When chalcopyrite ZGP (I-42d, tetragonal) is calculated with DFT-HSE06, the cell volume per atom is 20.1 A^3/atom. In the lab, it shows a volume of 20.05 Å³/atom (diffraction).
We ran r2SCAN+SOC on Mg4PdAg2 (R-3m) and found that its cell volume per atom is 19.1 A^3/atom.